BEEF-vdW run on ordered HgS₀.₂₅Se₀.₂₅Te₀.₅ (I4̄2m, No. 121) finished: formation enthalpy = 0.0 eV/atom
r2SCAN meta-GGA run on beryllium mercury selenide BeHg₂Se₃ (Cmc2₁, No. 36) finished: formation enthalpy = -0.5 eV/atom
DFT-LDA run on potassium lithium oxide KLiO (F4̄3m, No. 216) finished: formation enthalpy = -1.3 eV/atom
MS2 run on Nb₄VCrMn₆ intermetallic (I4/mmm, No. 139) (remark: doubtful: it includes the strain energy of another functional's geometry) finished: formation enthalpy = -0.1 eV/atom
r2SCAN meta-GGA run on InAl4P4Sb (R3m) finished: formation enthalpy = -0.5 eV/atom
WC run on CsLiZnO2 (P3m1) finished: formation enthalpy = -1.5 eV/atom
HSE06 hybrid DFT run on YAlGa intermetallic (P6̄m2, No. 187) (remark: doubtful: it includes the strain energy of another functional's geometry) finished: formation enthalpy = -0.7 eV/atom
HSE06 hybrid DFT run on copper tantalum oxide CuTaO₃ (R3̄, No. 148) finished: formation enthalpy = -2.1 eV/atom
DFT-LDA run on AgAl₃As₂Te₂ (P4̄m2, No. 115) finished: formation enthalpy = -0.3 eV/atom
optB88-vdW run on In₂Al₄AsPSb₄ (Cm, No. 8) (remark: doubtful: it includes the strain energy of another functional's geometry) finished: formation enthalpy = -0.2 eV/atom
DFT-LDA run on ordered W₁.₅Mo₀.₅Ru (Cmmm, No. 65) (remark: doubtful: it includes the strain energy of another functional's geometry) finished: formation enthalpy = 0.2 eV/atom
r2SCAN meta-GGA run on B₅N₃As₂ (Imm2, No. 44) finished: formation enthalpy = -0.3 eV/atom
DFT-LDA run on ordered Sc₀.₈Al₀.₂N (Immm, No. 71) finished: formation enthalpy = -2.1 eV/atom
HSE06 hybrid DFT run on ordered In₀.₅Ga₀.₅Sb₀.₅As₀.₅ (Pm, No. 6) (remark: doubtful: it includes the strain energy of another functional's geometry) finished: formation enthalpy = -0.3 eV/atom
r2SCAN meta-GGA run on AlNbO4 (I-4m2), started as I-4m2 finished: formation enthalpy = -3.0 eV/atom
SevenNet-l3i5 (machine-learned potential) run on niobium molybdenum silicide NbMoSi₄ (C2/m, No. 12) finished: formation enthalpy = -0.5 eV/atom
DFT-LDA run on potassium sulfide K₂S (P4₂/mnm, No. 136) finished: formation enthalpy = -1.1 eV/atom; vs observed: K2S (Fm-3m): formation enthalpy -376.56 kJ/mol (single crystal, 298 K)
DFT-LDA run on barium strontium oxide Ba₃Sr₄O₇ (Immm, No. 71) (remark: doubtful: it includes the strain energy of another functional's geometry) finished: formation enthalpy = -3.0 eV/atom
SCAN+rVV10 run on famatinite Cu3SbS4 (I-42m) (remark: doubtful: it includes the strain energy of another functional's geometry) finished: formation enthalpy = -0.3 eV/atom; vs observed: formation enthalpy -248 kJ/mol (powder, 298 K, EMF)
HSE06 hybrid DFT run on PtAu₂Zn intermetallic (P4/mmm, No. 123) finished: formation enthalpy = -0.3 eV/atom
DFT-LDA run on TaNb₂W₃ intermetallic (P4/mmm, No. 123) finished: formation enthalpy = -0.1 eV/atom
PET-MAD-S 1.6 (machine-learned potential) run on indium gallium aluminum arsenide In₂Ga₃AlAs₆ (P4̄m2, No. 115) finished: formation enthalpy = -0.4 eV/atom
vdW-DF2 run on ordered Cs₀.₂₅K₀.₂₅Rb₀.₅MgBi (I4mm, No. 107) finished: formation enthalpy = -0.5 eV/atom
vdW-DF2 run on lithium titanium fluoride Li₂TiF₆ (Fm3̄m, No. 225) finished: formation enthalpy = -3.2 eV/atom
GGA-PBEsol run on lithium lanthanum bismuth selenide Li₂LaBiSe₄ (P2/m, No. 10) finished: formation enthalpy = -1.2 eV/atom
r2SCAN meta-GGA run on CuAlSTe (I2₁2₁2₁, No. 24) finished: formation enthalpy = -0.6 eV/atom
vdW-DF3-opt2 run on HfMoGa intermetallic (I4mm, No. 107) finished: formation enthalpy = -0.2 eV/atom
GGA-PBEsol run on platinum germanide Pt₂Ge (P6₃/mmc, No. 194) finished: formation enthalpy = -0.2 eV/atom
MS0 run on CaSrMgMoO₆ (F4̄3m, No. 216) finished: formation enthalpy = -2.8 eV/atom
DFT-LDA run on K2NaLiSe2 (P-4m2) finished: formation enthalpy = -1.2 eV/atom
GGA-PBEsol run on gallium aluminum phosphide Ga₂Al₅P₇ (R3m, No. 160) finished: formation enthalpy = -0.5 eV/atom
MACE-MPA-0 (machine-learned potential) run on Ba₃Pd₃Zn₃AlSi₂ (Cm, No. 8) finished: formation enthalpy = -0.5 eV/atom